Calculated properties

Within HSE, trigonal Li$_{6}$NI$_{3}$ [No. 164] is found to have a crystallographic density D$_{x}$ of 3.681 g/cm3, a mean nearest-neighbour distance of 2.469 Å, a lattice parameter along the a axis of 4.002 Å, a length of lattice vector c of 14.19 Å and a mean I-site bond distance (CN = 6) of 2.894 Å.
tetragonal LaFeGa$_{5}$ [No. 123] was studied in PET-OMat-S (machine-learned potential) (remark: not the ground state), where its K$_{0}$ equals 73 GPa.
MoGaOI4 [C2] was studied in HSE, where its highest spin moment of any atom equals 0.681 μB.
Within GGA-PBEsol, rhombohedral ScInN$_{2}$ [No. 166] (P = 2 GPa) is found to have a volumetric strain of -0.996 %.
Within HSE, tetragonal Li$_{2}$O (lithium oxide) [No. 136] (uniaxially strained by -1.5% along [100]) is found to have a theoretical band-gap energy of 5.2 eV. In experiments on unstrained Li2O (Fm-3m), the band gap is 8.0 eV.
rhombohedral TaAl$_{4}$ [No. 166] was studied in r²SCAN, where its crystallographic density D$_{x}$ equals 5.779 g/cm3, its mean nearest-neighbour distance equals 2.777 Å, its lattice parameter along the a axis equals 2.939 Å, its length of lattice vector c equals 33.29 Å and its mean Ta-site bond distance (CN = 12) equals 2.880 Å.
AlB2-type hafnium diboride was studied in rev-vdW-DF2, where its theoretical band-gap energy equals 0.0 eV. Experimentally, it has a band gap of 0 eV (a metal, no gap).
Within TM, Hf3InN [Cmcm] is found to have an electronic DOS in a window of about ±0.4 eV centered on the Fermi energy of 0.497 states/eV per atom.
tetragonal Hg$_{2}$OTe [No. 122] was studied in GGA-PBEsol (remark: without LO-TO splitting), where its maximum zone-center phonon frequency (no LO-TO splitting) equals 344 cm-1.
chalcostibite copper antimony disulfide [No. 62] (-1.5% isotropic strain within the (001) plane) was studied in GGA-PBEsol, where its strain energy per atom equals 3.118 meV per atom and its average in-plane normal stress (+ tensile, − compressive) equals -1.698 GPa.
cubic SrGeF$_{6}$ (strontium hexafluorogermanate) [No. 225] was studied in GGA-PBEsol, where its ΔH$_{f}$ equals -3.1 eV atom⁻¹.
Within rVV10, Mo4Se5Te3 [P3m1] is found to have a ΔH$_{f}$ of -0.4 eV atom⁻¹.